Calculated properties

Ga31WSb8As24 (space group Cm, monoclinic) by r²SCAN+rVV10 => density 5.53 g/cm³, cohesive energy 3.39 eV/atom
α-lanthanum metaborate by HSE06 => formation energy -2.89 eV/atom
La2N (space group R-3m, rhombohedral), (10-17) surface by r²SCAN => surface energy 0.70 J/m2
alpha-manganese orthogermanate by r²SCAN+U => free energy of adsorbed OH 0.53 eV, overpotential of oxygen evolution 0.60 V, free energy of the step from OH to O 1.39 eV, distance from 1.6 eV of the free energy of the step from OH to O 0.21 eV
defect chalcopyrite In2HgTe4 by r²SCAN+rVV10 => volume 35.1 Å³/atom; vs measured: volume = 33.81 Å³/atom (diffraction)
BiAlO4 (space group Cmmm) by r²SCAN => formation energy -1.84 eV/atom
perovskite bismuth indate (space group Pna2_1, orthorhombic) by r²SCAN, Reuss's bound at 300 K => Reuss bulk modulus at 300 K by r2SCAN 93.5 GPa
Zr2PCl2 (space group P-3m1, trigonal) by r²SCAN+D4 => formation energy -1.84 eV/atom
CdHg2Te2Se (space group Cmc2_1, orthorhombic) by r²SCAN => energy of the cheapest swap of two unlike atoms 0.06 eV
Ca3SiO5 (space group P63mc) by DD-r²SCANH => excess of the least direct gap over the band gap by DD-r2SCANH 0.00 eV
NbAsTe (space group Immm), interstitial B by r²SCAN => binding energy of one added B atom -2.49 eV, volume that one added B atom takes up 18.2 Å³, change of the cell's net moment with one B atom added 0.00 μB
Ta8Rh7InSr16O48 (space group I4/m, tetragonal) by r²SCANh => formation energy -2.80 eV/atom
Sc5Sb4S (space group R-3m, rhombohedral) by r²SCAN+rVV10 => volume 23.5 Å³/atom
Y5W2O12 (space group C2/m) by r²SCAN+U+rVV10 => calculated band gap 1.25 eV
Ta4CN (space group C2/m, monoclinic), dilute limit of Cu doping by r²SCAN => heat of solution of Cu 1.61 eV, heat of solution of Cu at saturation 1.61 eV, change of volume by one atom of Cu -1.4 Å³, excess of the heat at saturation over that from the element 0.00 eV
Sr2Ba2As2O (space group I4/mmm, tetragonal) by r²SCAN+rVV10 => formation energy -1.91 eV/atom